[GFN1-xTB (tight binding)] MoNbS2Se2 (P-6m2), point defect Cl_Se, Cl doping level: 12.5%: density of states within about 0.4 eV of the Fermi energy = 0.455 states/eV per atom
[bond-order (force field)] hexagonal cadmium selenide, (11-20) surface, slab thickness = 8.6 Å: γ_surf = 0.74 J/m²
[PET-OMat-S (machine-learned potential)] orthorhombic platinum silicide (Pnma), (100) surface, slab thickness = 11.2 Å: γ_surf = 1.32 J/m²
[r²SCAN] MoCrAl (I4mm), point defect C_i^0, supercell size: 27 atoms, reference: pure elements (remark: doubtful: it includes the strain energy of another functional's geometry): formation enthalpy = 0.03 eV
[PBEsol] β-Li2SO4 (P21/c): average volume per atom = 11.8 A^3/atom; vs lab value: volume 11.70 Å³/atom (diffraction)
[PBEsol] WSi2 (tungsten disilicide), (0001) surface slab, ~9 Å thick, outermost W replaced by V: vacuum work function = 4.17 eV
[r²SCAN] In4AlGaAs6 (Cm), (010) surface, 18.9 Å film: CBM depth below vacuum = 4.17 eV
[PBEsol] rutile GeO2 (P42/mnm), Fe substituting for Ge, 25% Fe: net spin magnetization integrated over the cell = 2.009 μB, largest atomic spin magnetic moment = 1.491 μB
[r²SCAN] trigonal Te (P3221), (0001) surface, 9.9 Å film: mean NN distance = 2.773 Å, slab thickness between the outermost nuclei = 6.972 Å, shortest nearest-neighbor distance = 2.683 Å
[HSE06@PBE] lonsdaleite (carbon) (P63/mmc), (0001) surface, 12.5-Å-thick slab passivated with hydrogen: calculated energy gap = 3.02 eV; vs lab value: bulk C (diamond, Fd-3m): band gap 5.4 eV (300 K)
[LDA] TaNb2CN2 (Immm): density of states within about 0.2 eV of the Fermi energy = 0.419 states/eV per atom
[PBEsol] CsCl-type MgRh (Pm-3m), point defect B_i^0, 32 atoms per supercell: density of states within about 0.4 eV of the Fermi energy = 0.556 states/eV per atom